First-principles data

| formula | space group | system | theory | remark | result | expt. |
|---|---|---|---|---|---|---|
| LaAgOS | P3m1 | +1.6% biaxial strain in the (0001) plane, other dimensions held | PW91 | - | computed minimum direct band gap 0.357 eV | - |
| 4H-SiC | P63mc | -1.6% biaxial strain in the (11-20) plane | PBE | - | computed minimum direct band gap 3.351 eV | unstrained SiC (cubic, F-43m): smallest direct gap 6.0 eV (300 K) |
| Mg$_{3}$ZnTe$_{4}$ | No. 65 | [001] axis strained uniaxially by +1.5% | mBJ | - | computed E$_{gap}$ 0.80 eV | - |
| TaW$_{2}$Mo$_{3}$C$_{6}$ | No. 156 | - | r2SCAN | - | unit-cell edge length a 2.934 angstrom; length of lattice vector c 17.04 angstrom; density 11.88 g/cm³; average nearest-neighbor distance ⟨d$_{NN}$⟩ 2.196 angstrom; shortest bond length from Ta to its first coordination sphere 2.265 angstrom; longest Ta bond length in the first coordination shell 2.267 angstrom | - |
| Ga$_{3}$Al$_{2}$As$_{3}$Bi$_{2}$ | No. 160 | - | MACE-MPA-0 (machine-learned potential) | - | G$_{VRH}$ 19.79 GPa; Young's modulus (Voigt–Reuss–Hill average) 52.08 GPa; C$_{11}$ 73.84 GPa; C$_{12}$ 31.71 GPa; C$_{13}$ 30.31 GPa; C$_{33}$ 93.28 GPa | - |
| SiPb | No. 119 | - | PBEsol | - | E$_{f}$ 0.49 eV/atom | - |
| SiGe3O8 | Pmm2 | - | PBE | - | atomic volume 9.2 Å^3/atom | - |
| hcp indium metal | No. 194 | - | MACE-MPA-0 (machine-learned potential) | - | minimum optical phonon frequency ω$_{min}$ at the Γ point (imaginary modes negative) 18.72 cm⁻¹ | - |
| RuNi | R-3m | - | LDA | - | electronic DOS in a window of about ±0.2 eV centered on the Fermi energy 1.311 states/eV per atom; avg. Fermi velocity v$_{F}$ 3.732 10⁵ m/s | - |
| cubic perovskite YAlO3 | Pm-3m | - | PW91 | - | computed E$_{gap}$ 2.88 eV | - |
| BiSbSe$_{3}$ | No. 160 | - | PBE | doubtful: it includes the strain energy of another functional's geometry | E$_{f}$ -0.30 eV/atom | - |
| trigonal Se | P3221 | -1.2% biaxial strain in the (0001) plane | optB88-vdW | without LO-TO splitting | highest optical phonon frequency at Γ 196 cm⁻¹ | unstrained Se (trigonal, P3121): highest zone-centre phonon 237 cm⁻¹ (A1 Raman) |
| ReW$_{3}$Se$_{6}$Te$_{2}$ | - | nanosheet | LDA | doubtful | work function Φ 4.15 eV | - |
| YSc$_{3}$InN$_{5}$ | No. 8 | +1% biaxial strain parallel to (010) | PBEsol | - | CBM effective mass 0.36 m0 | - |
| half-Heusler HfCoBi | No. 216 | - | PBEsol | - | atomic volume 19.0 Å^3/atom | - |
| rhombohedral elemental bismuth | - | - | PET-OMAD-S (machine-learned potential) | - | atomic volume 34.4 Å^3/atom | volume 35.38 Å³/atom (diffraction) |
| RhCu$_{3}$Al$_{8}$ | No. 5 | - | PBEsol | - | density 4.799 g/cm³; average nearest-neighbor distance ⟨d$_{NN}$⟩ 2.494 angstrom; unit-cell edge length a 7.662 angstrom; unit cell dimension b 6.010 angstrom; length of lattice vector c 7.840 angstrom; lattice parameter β (conventional cell) 102.5 deg | - |
| zinc-blende lithium chloride | - | - | r2SCAN | - | E$_{f}$ -2.05 eV/atom | LiCl (cubic, Fm-3m): formation enthalpy -408.8 kJ/mol (298 K) |
| Ca$_{2}$TiRuO$_{6}$ | No. 123 | - | PBEsol | - | magnetic moment per atom 0.03 μ_B/atom | - |
| Cd$_{3}$Hg$_{3}$SSe$_{5}$ | No. 156 | - | MACE-MPA-0+D3(BJ) (machine-learned potential) | - | minimum optical phonon frequency ω$_{min}$ at the Γ point (imaginary modes negative) 14.55 cm⁻¹ | - |
| RuCo2Si6 | Immm | - | PET-OMat-S (machine-learned potential) | - | bulk modulus K 170 GPa | - |
| SnSSe | - | nanosheet | PET-MAD-S 1.6+D3(BJ) (machine-learned potential) | - | minimum optical phonon frequency ω$_{min}$ at the Γ point (imaginary modes negative) 133.6 cm⁻¹ | - |
| MnPS$_{3}$ (manganese thiophosphate) | - | nanosheet | PBE | not the ground state | ionization energy 5.32 eV | - |
| GeBiSbTe4 | - | sheet | RPBE | - | computed E$_{gap}$ 0.35 eV | - |
| Hf3ZrSe8 | P2/m | +1.5% biaxial strain in the (100) plane | HSE06@PBE | - | computed E$_{gap}$ 1.00 eV | - |
| WN (tungsten mononitride) | No. 186 | - | LDA | - | atomic volume 11.3 Å^3/atom | WN (P-6m2): volume 10.23 Å³/atom (diffraction) |
| TiZr | No. 59 | - | PET-MAD-S 1.6 (machine-learned potential) | - | atomic volume 20.7 Å^3/atom | - |
| Li$_{4}$H$_{3}$O$_{3}$I | No. 11 | - | PBE | - | E$_{f}$ -1.56 eV/atom | - |
| Nb$_{2}$AsP | No. 44 | [010] axis strained uniaxially by +3% | optB88-vdW | - | atomic volume 17.3 Å^3/atom | - |
| LaYS$_{3}$ (lanthanum yttrium sulfide) | No. 156 | - | PET-OMat-S (machine-learned potential) | - | minimum optical phonon frequency ω$_{min}$ at the Γ point (imaginary modes negative) 76.33 cm⁻¹ | - |
| CdPbSe2 | P3m1 | - | PBE | - | CBM effective mass 0.35 m0 | - |
| CaPbZr2O6 | Amm2 | - | SevenNet-0 (machine-learned potential) | - | Debye temperature derived from elastic moduli 374.5 K | - |